Calculated properties

magnesium selenate (No. 82) by SevenNet-l3i5+D3(BJ) (machine-learned potential) (remark: without LO-TO splitting) => highest-frequency Γ mode without LO–TO splitting 863 1/cm
In$_{2}$B$_{3}$Sb$_{5}$ (No. 160) by PET-OMAD-S (machine-learned potential) (remark: without LO-TO splitting) => highest-frequency Γ mode without LO–TO splitting 612 1/cm
Ga$_{4}$N$_{3}$P (No. 156) by HSE06 (remark: without LO-TO splitting) => highest-frequency Γ mode without LO–TO splitting 682 1/cm
B11 TiAg (P4/nmm) by BEEF-vdW (remark: without LO-TO splitting) => highest-frequency Γ mode without LO–TO splitting 293 1/cm
YGeBi (No. 63) by PBEsol (remark: without LO-TO splitting) => highest-frequency Γ mode without LO–TO splitting 182 1/cm
paratellurite (tellurium(IV) oxide) by PBEsol (remark: without LO-TO splitting) => highest-frequency Γ mode without LO–TO splitting 723 1/cm [measured: highest zone-centre phonon 786 cm⁻¹ (at 85 K, by Raman scattering, on a single crystal)]
In3GaSb4 (P-4m2) by r2SCAN (remark: without LO-TO splitting) => highest-frequency Γ mode without LO–TO splitting 204 1/cm
RbRhSe$_{2}$ (No. 160) by r2SCAN (remark: without LO-TO splitting) => highest-frequency Γ mode without LO–TO splitting 229 1/cm
CuZr$_{2}$ (No. 12), pressure: 7.5 GPa by PET-MAD-S 1.6 (machine-learned potential) (remark: without LO-TO splitting) => highest-frequency Γ mode without LO–TO splitting 253 1/cm
Pb$_{2}$Cd$_{2}$SSe$_{3}$ (No. 6) by PBEsol (remark: without LO-TO splitting) => highest-frequency Γ mode without LO–TO splitting 188 1/cm
Sr$_{3}$SSe$_{2}$ (No. 164), under uniaxial strain of +1% in the [1$\bar{1}$00] direction by r2SCAN (remark: without LO-TO splitting) => highest-frequency Γ mode without LO–TO splitting 233 1/cm
CuAgZnSiSe$_{4}$ (No. 82) by HISS+SOC (remark: without LO-TO splitting) => highest-frequency Γ mode without LO–TO splitting 432 1/cm
Cu$_{2}$CdSnS$_{2}$Te$_{2}$ (No. 42), pressure: 2 GPa by r2SCAN (remark: without LO-TO splitting) => highest-frequency Γ mode without LO–TO splitting 308 1/cm
TiNbRu$_{3}$Ga (No. 38), under uniaxial strain of -3% in the [001] direction by PET-OMat-S (machine-learned potential) (remark: without LO-TO splitting) => highest-frequency Γ mode without LO–TO splitting 277 1/cm
ZnBr$_{3}$ (No. 5), constrained to the HgBr$_{3}$ lattice by PBEsol (remark: without LO-TO splitting) => highest-frequency Γ mode without LO–TO splitting 219 1/cm
Mg$_{4}$IrCu (No. 97), pressure: 2.5 GPa by HISS (remark: without LO-TO splitting) => highest-frequency Γ mode without LO–TO splitting 317 1/cm
W$_{3}$Mo (No. 65), constrained to the W$_{3}$Cr lattice by HSE06 (remark: without LO-TO splitting) => highest-frequency Γ mode without LO–TO splitting 289 1/cm
Na$_{2}$CaZnF$_{6}$ (No. 225) by PET-MAD-S 1.6 (machine-learned potential) (remark: without LO-TO splitting) => highest-frequency Γ mode without LO–TO splitting 542 1/cm
Ti$_{2}$CuAs$_{4}$ (No. 115) by MACE-MPA-0 (machine-learned potential) (remark: without LO-TO splitting) => highest-frequency Γ mode without LO–TO splitting 245 1/cm
GeSb$_{2}$Se$_{4}$ (No. 166), pressure: 0.5 GPa by r²SCAN+rVV10 (remark: without LO-TO splitting) => highest-frequency Γ mode without LO–TO splitting 212 1/cm
ScZrAl$_{4}$ (No. 216) by HSE06 (remark: without LO-TO splitting) => highest-frequency Γ mode without LO–TO splitting 480 1/cm
InGa$_{3}$P$_{2}$Bi$_{2}$ (No. 38) by HSE06 (remark: without LO-TO splitting) => highest-frequency Γ mode without LO–TO splitting 317 1/cm
In$_{3}$Ga$_{2}$P$_{2}$Sb$_{3}$ (No. 5) by PBEsol (remark: without LO-TO splitting) => highest-frequency Γ mode without LO–TO splitting 331 1/cm
In$_{3}$Ga$_{5}$Se$_{5}$S$_{3}$ (No. 156) by HSE06+D3(BJ) (remark: without LO-TO splitting) => highest-frequency Γ mode without LO–TO splitting 331 1/cm
NbIrAl$_{2}$ (No. 123) by r2SCAN (remark: without LO-TO splitting) => highest-frequency Γ mode without LO–TO splitting 410 1/cm
MnAu$_{5}$ (No. 189), [0001], [1$\bar{1}$00] shear strain component = +2.25% by PET-OMat-S (machine-learned potential) (remark: without LO-TO splitting) => highest-frequency Γ mode without LO–TO splitting 157 1/cm
MgCd$_{4}$O$_{5}$ (No. 82), under uniaxial strain of -2.25% in the [001] direction by HSE06 (remark: without LO-TO splitting) => highest-frequency Γ mode without LO–TO splitting 509 1/cm
CaAg3Ga2 (Cmmm), -2% biaxial strain in the (001) plane by r2SCAN (remark: without LO-TO splitting) => highest-frequency Γ mode without LO–TO splitting 245 1/cm
TaVIr$_{6}$Al$_{4}$ (No. 139), under uniaxial strain of -1.2% in the [001] direction by r2SCAN (remark: without LO-TO splitting) => highest-frequency Γ mode without LO–TO splitting 412 1/cm
cubic spinel zinc orthosilicate by MACE-MPA-0 (machine-learned potential) (remark: without LO-TO splitting) => highest-frequency Γ mode without LO–TO splitting 778 1/cm
SrHgCu2As2 (P-3m1) by PBEsol (remark: without LO-TO splitting) => highest-frequency Γ mode without LO–TO splitting 190 1/cm
RbKHgP (No. 186) by PBEsol (remark: without LO-TO splitting) => highest-frequency Γ mode without LO–TO splitting 135 1/cm